AlYO₃ (space group P2₁/m, no. 11)
functional: GGA-PBEsol
shear modulus (Hill average): 60.52 GPa
Young's modulus (Hill average): 159.3 GPa
Poisson's ratio (Hill average): 0.316
longitudinal speed of sound in a polycrystal: 7.416 km/s
transverse speed of sound in a polycrystal: 3.849 km/s
experiment: AlYO3 (Pnma): longitudinal speed of sound = 8.127 km/s (isotropic value from measured K); AlYO3 (perovskite structure, Pnma): transverse speed of sound = 4.57 km/s (polycrystal)

Rb₃KSeTe (space group R3m, no. 160)
functional: MACE-MPA-0 (machine-learned potential)
shear modulus (Hill average): 7.27 GPa
Young's modulus (Hill average): 18.74 GPa
highest zone-centre vibration of the computed cell: 106.2 cm⁻¹
energy of mixing from Rb4SeTe and K4SeTe in the R-3m structure: 8.478 meV/atom
Poisson's ratio (Hill average): 0.288
longitudinal speed of sound in a polycrystal: 2.893 km/s

Sc2Ru2Al (space group Immm)
functional: MACE-MPA-0 (machine-learned potential)
shear modulus (Hill average): 34.10 GPa
Young's modulus (Hill average): 93.86 GPa
Poisson's ratio (Hill average): 0.376
longitudinal speed of sound in a polycrystal: 5.342 km/s
transverse speed of sound in a polycrystal: 2.380 km/s
elastic Debye temperature: 307.4 K

TiCo4Al3 (space group I4/mmm)
functional: PET-OMat-S (machine-learned potential)
shear modulus (Hill average): 76.76 GPa
Young's modulus (Hill average): 201.3 GPa
elastic constant C11: 316.4 GPa
elastic constant C12: 63.99 GPa
elastic constant C13: 149.4 GPa
elastic constant C33: 238.5 GPa

MgMoBr6 (space group R-3)
functional: HSE
shear modulus (Hill average): 16.02 GPa
Young's modulus (Hill average): 39.13 GPa
elastic constant C11: 38.77 GPa
elastic constant C12: 9.27 GPa
elastic constant C13: 16.24 GPa
elastic constant C33: 56.08 GPa

BeCd3Te4 (space group Cm)
functional: PET-OMAD-S (machine-learned potential)
shear modulus (Hill average): 16.27 GPa
Young's modulus (Hill average): 43.33 GPa
highest zone-centre vibration of the computed cell: 408.2 cm⁻¹
energy of mixing from CdTe and BeTe in the P63mc structure: 46.69 meV/atom
Poisson's ratio (Hill average): 0.332
longitudinal speed of sound in a polycrystal: 3.348 km/s

NbSi₂C₃ (space group I-4m2, no. 119)
functional: PET-OMAD-S (machine-learned potential)
shear modulus (Hill average): 73.27 GPa
Young's modulus (Hill average): 196.2 GPa
elastic constant C11: 370.5 GPa
elastic constant C12: 71.40 GPa
elastic constant C13: 152.8 GPa
elastic constant C33: 334.9 GPa

Ta4NbV2 (space group Cmmm)
functional: HSE
shear modulus (Hill average): 67.84 GPa
Young's modulus (Hill average): 183.4 GPa
highest zone-centre vibration of the computed cell: 322.1 cm⁻¹
energy of mixing from Ta4V3 and Ta4Nb3 in the P6/mmm structure: -3.408 meV/atom
Poisson's ratio (Hill average): 0.352
longitudinal speed of sound in a polycrystal: 4.787 km/s

In₂Au₃AgPd₆ (space group Cm, no. 8)
functional: PET-MAD-S 1.6 (machine-learned potential)
shear modulus (Hill average): 42.58 GPa
Young's modulus (Hill average): 114.9 GPa
Poisson's ratio (Hill average): 0.349
longitudinal speed of sound in a polycrystal: 3.748 km/s
transverse speed of sound in a polycrystal: 1.803 km/s
elastic Debye temperature: 236.8 K

VSr₃PO₈ (space group R3m, no. 160)
functional: SevenNet-0 (machine-learned potential)
shear modulus (Hill average): 28.70 GPa
Young's modulus (Hill average): 76.60 GPa
elastic constant C11: 109.0 GPa
elastic constant C12: 55.35 GPa
elastic constant C13: 52.53 GPa
elastic constant C33: 165.8 GPa

Pb₅S₄Te (space group C2/m, no. 12)
functional: PET-OMAD-S (machine-learned potential)
shear modulus (Hill average): 25.84 GPa
Young's modulus (Hill average): 65.92 GPa
Poisson's ratio (Hill average): 0.276
longitudinal speed of sound in a polycrystal: 3.252 km/s
transverse speed of sound in a polycrystal: 1.809 km/s
elastic Debye temperature: 199.5 K

Sn₂AlLiO₆ (space group R3, no. 146)
functional: SevenNet-l3i5 (machine-learned potential)
shear modulus (Hill average): 79.61 GPa
Young's modulus (Hill average): 197.0 GPa
elastic constant C11: 252.9 GPa
elastic constant C12: 90.74 GPa
elastic constant C13: 59.21 GPa
elastic constant C33: 210.7 GPa